Te7O12F4 (C2) by r²SCAN+rVV10 (remark: without LO-TO splitting) → highest zone-center phonon 793 cm⁻¹
rutile GeO2 by r²SCAN (remark: without LO-TO splitting) → highest zone-center phonon 843 cm⁻¹; vs measured: highest zone-centre phonon = 870 cm⁻¹ (rutile, single crystal, nonpolarized backscattering Raman)